Calculated properties

r2SCAN meta-GGA gives the (110) surface of MnCoPd2 (Pmmm) (4.4 Å film) a magnetic moment per atom of 1.77 μB per atom.
rVV10 predicts that SnHgSeTe (Pm) (under -1.6% of biaxial strain in the (100) plane ({100} on the underlying tetragonal axes)) (remark: doubtful) has a D(E) averaged from about 0.4 eV below to about 0.4 eV above EF of 0.373 states/eV per atom.
DFT (PBE) predicts that a neutral O vacancy (site 5 of 6) in Al3GaO6 (Cm) (40-atom cell, from the pure elements) has a defect formation enthalpy ΔHf of 6.35 eV.
PET-OMat-S (machine-learned potential) gives Al2NiTa (I-4m2) a polycrystalline shear modulus in the Voigt-Reuss-Hill approximation of 49.13 GPa, a Young's modulus (Voigt–Reuss–Hill average) of 132.4 GPa, a C11 of 201.9 GPa, a C12 of 153.7 GPa, a C13 of 100.1 GPa and a C33 of 202.0 GPa.
PET-OMat-S (machine-learned potential) predicts that In2GaAlAs3P (Pmm2) has a mean atomic volume of 25.7 Å³ per atom.
DFT (PBE) predicts that Ga incorporated on the Ge sublattice (GaGe) (site 2 of 6) in ordered Ge0.75Si0.25 (P3m1) (sublattice concentration 1/24) has a calculated E_LUMO − E_HOMO of 0.000 eV.
r²SCAN+D3(BJ) predicts that a sheet of BiSbSeTe2 (P2/m) (2 layers) has an E_vac − E_CBM of 4.44 eV.
DFT (PBE) gives a neutral missing Sb atom (VSb) (site 2 of 2) in NiO3Sb (R3) (calculated in a cell of 40 atoms) (remark: doubtful) a net μ_spin per cell of 0.398 μ_B and a maximum site-projected spin moment of 1.453 μ_B.
PBE+D3(BJ) gives AgCl5Na4 (Immm) (remark: doubtful: it includes the strain energy of another functional's geometry) an enthalpy of formation of -1.67 eV/atom.
DFT (PBE) predicts that the (001) surface of brezinaite (Cr3S4) (C2/m) (10.8 Å film) has a D(E) averaged from about 0.2 eV below to about 0.2 eV above EF of 0.474 states/eV per atom, a spin polarization around the Fermi energy of 26.72 % and a maximum site-projected spin moment of 2.458 μ_B.
HSE06@PBE gives a (11-20) slab of BGaNP (R3m) (8.0 Å thin film) an E_vac − E_CBM of 3.99 eV.
PBE+D3 predicts that a (110) slab of stishovite (silica) (P4_2/mnm) (15.0 Å thin film) has a calculated band-gap energy of 3.77 eV. Experiment gives bulk SiO2 (P42/mnm) an optical gap of 8.75 eV (single crystal, 290 K, optical absorption threshold).
PBE+D3 predicts that a neutral missing Zn atom (VZn) (site 1 of 2) in MgO3Zn2 (P6_3mc) (calculated in a cell of 36 atoms) has a net μ_spin per cell of 1.995 μ_B and a maximum site-projected spin moment of 0.385 μ_B.
DFT (PBEsol) predicts that a (11-20) slab of CGe4Si3 (R3m) (3.7 Å thin film) has an E_vac − E_CBM of 4.32 eV.
DFT (PBEsol) gives the (11-20) surface of AuCuSn2 (P-6m2) (6.3 Å film) a mean nearest-neighbor separation of 2.586 Å, a film thickness measured between the outermost atomic centers of 4.369 Å and a shortest interatomic distance of 2.351 Å.
HSEsol gives Mn incorporated on the Ru sublattice (MnRu) (next to 3 Ge, 6 Ru and 4 Si) in ordered RuGe0.5Si0.5 (P2_1) (sublattice concentration 1/16) (remark: doubtful) a net μ_spin per cell of 5 μ_B and a maximum site-projected spin moment of 3.782 μ_B.
DFT (PBEsol) predicts that ordered Si2.5Ge1.5C (Imm2) has an a of 3.495 Å, a cell length b of 18.55 Å, a c of 4.943 Å, a ρ of 3.962 g/cc, a mean nearest-neighbor separation of 2.093 Å and a shortest interatomic distance of 1.933 Å.
DFT (PBE) predicts that a neutral Zn vacancy (site 1 of 7) in HgZn7S6Te2 (P3m1) (48-atom cell, from the pure elements) (remark: doubtful: it includes the strain energy of another functional's geometry) has a defect formation enthalpy ΔHf of 1.46 eV.
DFT (PBE) gives Al4HfZrO10 (Amm2) a directionally averaged hole effective mass (harmonic mean) of 1.127 mₑ.
DFT (PBEsol) predicts that a (110) slab of neodymium hexaboride (NdB6) (Pm-3m) (8.7 Å thin film) has a mean nearest-neighbor separation of 1.844 Å, a film thickness measured between the outermost atomic centers of 7.551 Å and a shortest interatomic distance of 1.630 Å.
DFT (PBE) predicts that Sn incorporated on the Ga sublattice (SnGa) in AlAs3Ga2 (Cm) (sublattice concentration 1/10) (remark: doubtful) has an energy of substitution of 1.28 eV.
DFT (PBEsol) gives Si incorporated on the As sublattice (SiAs) in AgAsIP (Pmm2) (sublattice concentration 1/8) an a of 3.536 Å, a cell length b of 4.287 Å, a c of 6.032 Å, a mean nearest-neighbor distance dNN of the dopant site of 2.313 Å and a ΔV_atom/V_atom of -0.368 %.
DFT (PBEsol) gives the (11-20) surface of Hg2SSe (P3m1) (8.5 Å film) an E_vac − E_CBM of 4.71 eV.
LAK gives a (11-20) slab of Be4CdS3Se2 (R3m) (7.2 Å thin film) a calculated direct band gap of 3.242 eV.
DFT (PBE) predicts that a (0001) slab of Bi3Pt2Sb (R-3) (11.9 Å thin film) (remark: doubtful: it includes the strain energy of another functional's geometry) has a γ_surf of 0.89 J m⁻².
r2SCAN meta-GGA predicts that Hg2Th (P6_3/mmc) has a D(E) averaged from about 0.4 eV below to about 0.4 eV above EF of 0.424 states/eV per atom.
revPBE+D3 predicts that a sheet of CdMgCl4 has an E_vac − E_CBM of 3.64 eV.
PET-OMat-S (machine-learned potential) predicts that Sb incorporated on the Se sublattice (SbSe) in MoSSe (P-6m2) ((0001)-oriented, in-plane biaxial strain of +2%, 1 of 8 sites doped) (remark: doubtful: it includes the strain energy of another functional's geometry) has an energy of substitution of 1.56 eV.
HSE06 hybrid DFT gives copper chromium disulfide (CuCrS2) (R3m) a calculated band-gap energy of 1.06 eV. In the lab, CuCrS2 (R3m) shows a band gap of 0.83 eV (nanostructure, UV-vis-NIR absorption).
MACE-MPA-0 (machine-learned potential) gives CN5Zr6 (Cmmm) (remark: without LO-TO splitting) a highest optical phonon frequency at Γ of 502 cm-1.
PET-OMAD-S (machine-learned potential) gives a (100) slab of LaP2Ru2 (I4/mmm) (8.1 Å thin film) a γ_surf of 1.65 J m⁻².
HSE06@PBE gives GeSiO4 (C2221) a calculated direct band gap of 6.318 eV.